First-principles data

Calculations on In2Ga2Al3N7 in Cm with PET-OMAD-S (machine-learned potential) yield a volume of 12.0 Å³ per atom.
With r2SCAN, we obtain for ReB2-type WB2 a volume of 9.6 Å³ per atom. As measured, WB2 (P6/mmm) has a volume of 8.03 Å³/atom (diffraction).
Calculations on Mg3ZnCd6S2Te8 in P1 with PET-MAD-S 1.6 (machine-learned potential) yield a volume of 31.7 Å³ per atom.
Calculations on BeGeN2 in Pna21 with HSE06 yield a volume of 9.1 Å³ per atom.